Calculated properties

## marcasite ruthenium diphosphide
DFT-LDA results
remark: without LO-TO splitting
highest phonon wavenumber at q = 0 (without LO–TO splitting): 517 cm^-1

## β-AgI (space group P63mc), at 2 GPa
PBEsol+D3 results
remark: without LO-TO splitting
highest phonon wavenumber at q = 0 (without LO–TO splitting): 159 cm^-1
expt.: AgI (P63mc): highest zone-centre phonon 112 cm⁻¹ (nanostructure, Raman scattering)

## YScGaN3 (space group P3m1)
PET-MAD-S 1.6 (machine-learned potential) results
remark: without LO-TO splitting
highest phonon wavenumber at q = 0 (without LO–TO splitting): 663 cm^-1

## Pt2Si (space group I4/mmm)
r2SCAN meta-GGA results
remark: without LO-TO splitting
highest phonon wavenumber at q = 0 (without LO–TO splitting): 333 cm^-1

## tetragonal Mo2GeSi3 (space group P4mm, no. 99)
PET-MAD-S 1.6 (machine-learned potential) results
remark: without LO-TO splitting
highest phonon wavenumber at q = 0 (without LO–TO splitting): 431 cm^-1

## trigonal Ag-In compound Ag2In3 (space group P-3m1, no. 164)
r2SCAN meta-GGA results
remark: without LO-TO splitting
highest phonon wavenumber at q = 0 (without LO–TO splitting): 132 cm^-1

## NbW2CN2 (space group P-6m2)
r2SCAN meta-GGA results
remark: without LO-TO splitting
highest phonon wavenumber at q = 0 (without LO–TO splitting): 695 cm^-1

## white tin (elemental tin), -2.4% biaxial strain in (001), no Poisson relaxation
PET-OMAD-S (machine-learned potential) results
remark: without LO-TO splitting
highest phonon wavenumber at q = 0 (without LO–TO splitting): 151 cm^-1
expt.: Sn (β-Sn, I41/amd): highest zone-centre phonon 126.6 cm⁻¹ (Γ5 mode, zero-pressure value of fit to pressure data, Raman spectroscopy)

## TiHfC2 (space group I41/amd)
DFT (PBEsol) results
remark: without LO-TO splitting
highest phonon wavenumber at q = 0 (without LO–TO splitting): 635 cm^-1

## trigonal Sc2C (discandium carbide) (space group P-3m1, no. 164)
DFT (PBE) results
remark: without LO-TO splitting
highest phonon wavenumber at q = 0 (without LO–TO splitting): 458 cm^-1

## tetragonal Nb-Ru-Rh-Al compound NbRuRhAl (space group P4mm, no. 99)
DFT (PBEsol) results
remark: without LO-TO splitting
highest phonon wavenumber at q = 0 (without LO–TO splitting): 346 cm^-1

## AlB2-type yttrium diboride
PET-MAD-S 1.6 (machine-learned potential) results
remark: without LO-TO splitting
highest phonon wavenumber at q = 0 (without LO–TO splitting): 583 cm^-1

## tetragonal yttrium scandium indium nitride (YScIn2N4) (space group P4mm, no. 99)
DFT (PBEsol) results
remark: without LO-TO splitting
highest phonon wavenumber at q = 0 (without LO–TO splitting): 605 cm^-1

## rhombohedral Hf2CB (space group R-3m, no. 166)
MACE-MPA-0 (machine-learned potential) results
remark: without LO-TO splitting
highest phonon wavenumber at q = 0 (without LO–TO splitting): 539 cm^-1

## rhombohedral titanium molybdenum nitride (TiMoN) (space group R3m, no. 160)
MACE-MPA-0 (machine-learned potential) results
remark: without LO-TO splitting
highest phonon wavenumber at q = 0 (without LO–TO splitting): 492 cm^-1

## zinc-blende beryllium telluride, at p = 6 GPa
DFT (PBEsol) results
remark: without LO-TO splitting
highest phonon wavenumber at q = 0 (without LO–TO splitting): 527 cm^-1
expt.: BeTe (F-43m): highest zone-centre phonon 461 cm⁻¹ (film, Raman scattering)

## cubic Cu3TaSe4 (copper tantalum selenide) (space group P-43m, no. 215), constrained to the Cu3VSe4 lattice
DFT (PBEsol) results
remark: without LO-TO splitting
highest phonon wavenumber at q = 0 (without LO–TO splitting): 283 cm^-1

## cooperite (platinous sulfide), under biaxial strain of -4.5% in the (001) plane
DFT (PBEsol) results
remark: without LO-TO splitting
highest phonon wavenumber at q = 0 (without LO–TO splitting): 481 cm^-1

## GaAlAs2 (space group P3m1), at 4 GPa
DFT (PBEsol) results
remark: without LO-TO splitting
highest phonon wavenumber at q = 0 (without LO–TO splitting): 377 cm^-1

## K3AuO (space group Pm-3m)
DFT (PBEsol) results
remark: without LO-TO splitting
highest phonon wavenumber at q = 0 (without LO–TO splitting): 241 cm^-1

## cubic dimagnesium stannide, under biaxial strain of -1.5% in the (001) plane
optB88-vdW results
remark: without LO-TO splitting
highest phonon wavenumber at q = 0 (without LO–TO splitting): 240 cm^-1
expt.: unstrained Mg2Sn (antifluorite, Fm-3m): highest zone-centre phonon 221 cm⁻¹ (ceramic, 300 K, Raman spectroscopy)

## trigonal indium aluminum phosphide (InAlP2) (space group P3m1, no. 156)
DFT (PBEsol) results
remark: without LO-TO splitting
highest phonon wavenumber at q = 0 (without LO–TO splitting): 411 cm^-1

## rock-salt thallium monoiodide
DFT (PBE) results
remark: without LO-TO splitting
highest phonon wavenumber at q = 0 (without LO–TO splitting): 41 cm^-1
expt.: TlI (CsCl type, Pm-3m): zone-centre TO phonon 52 cm⁻¹

## LiBaBi (space group P63/mmc)
DFT-LDA results
remark: without LO-TO splitting
highest phonon wavenumber at q = 0 (without LO–TO splitting): 328 cm^-1

## MgZnTe2 (space group P63mc)
DFT (PBEsol) results
remark: without LO-TO splitting
highest phonon wavenumber at q = 0 (without LO–TO splitting): 288 cm^-1

## cubic NaSbF6 (sodium antimony hexafluoride) (space group Fm-3m, no. 225), at p = 3 GPa
DFT (PBEsol) results
remark: without LO-TO splitting
highest phonon wavenumber at q = 0 (without LO–TO splitting): 664 cm^-1

## B1 tantalum(IV) carbide
DFT (PBEsol) results
remark: without LO-TO splitting
highest phonon wavenumber at q = 0 (without LO–TO splitting): 565 cm^-1

## α-quartz silicon(IV) oxide, under biaxial strain of -1.5% in the (0001) plane
DFT (PBEsol) results
remark: without LO-TO splitting
highest phonon wavenumber at q = 0 (without LO–TO splitting): 1136 cm^-1
expt.: unstrained SiO2 (P3221): highest zone-centre phonon 1157 cm⁻¹ (1.5 K, infrared reflectivity fit)

## trigonal InBP2 (space group P3m1, no. 156)
DFT (PBEsol) results
remark: without LO-TO splitting
highest phonon wavenumber at q = 0 (without LO–TO splitting): 700 cm^-1

## InGaN2 (space group I-42d)
DFT (PBEsol) results
remark: without LO-TO splitting
highest phonon wavenumber at q = 0 (without LO–TO splitting): 631 cm^-1

## orthorhombic Ni-Cu-Al compound NiCuAl (space group Imm2, no. 44)
DFT (PBEsol) results
remark: without LO-TO splitting
highest phonon wavenumber at q = 0 (without LO–TO splitting): 313 cm^-1

## rutile tin(IV) oxide (space group P42/mnm, no. 136), Pnnm before geometry optimization
PET-OMAD-S (machine-learned potential) results
remark: without LO-TO splitting
highest phonon wavenumber at q = 0 (without LO–TO splitting): 723 cm^-1
expt.: highest zone-centre phonon 781 cm⁻¹ (Raman)